Calculated properties

When a thin (110)-oriented layer of B1 C1 V2 (about 8 Å thick ({100} on the underlying cubic axes), with Ti for the outermost V) is calculated with DFT-PBEsol, the calculated band gap is 0.0 eV.
When a sheet of tetragonal FeTe (P4/nmm) (3 layers) is calculated with optB88-vdW, the work function is 4.4 eV. In experiments on FeTe (P4/nmm), the work function is 4.43 eV (film, 10 layers, (001) face, UPS).
We ran PBE0@PBE on a 2D sheet of Ga1 In1 S1 Se1 (remark: doubtful) and found that its electron affinity is 3.4 eV.
We ran DFT-PBEsol on the (11-20) surface of GaAlNAs (R3m) (5.4 Å film) and found that its ionization energy is 5.0 eV.
We ran DFT-PBE on neutral V_{Nb} in WC-type niobium(III) nitride (#187) (54-atom cell) and found that its mean outward shift of the defect site's first shell of neighbours is 0.114 Å and its largest shift of a host atom is 0.117 Å.
We ran DFT-PBEsol on neutral V_{O} (next to 1 Hf and 1 Ti) in Hf1 O6 Pb2 Ti1 (#99) (30-atom cell, from the pure elements) and found that its formation energy is 5.0 eV.
When Co2 Pd1 Pt1 (#47) is calculated with MACE-MPA-0 (machine-learned potential), the volume is 13 Å³ per atom.
When P_{Se} (site 2 of 3) in Ga4 S1 Se3 (#156) (1 in 12) is calculated with PBE+D3 (remark: doubtful), the net spin moment of the cell is 0.000 μB and the largest spin moment on one atom is 0.000 μB.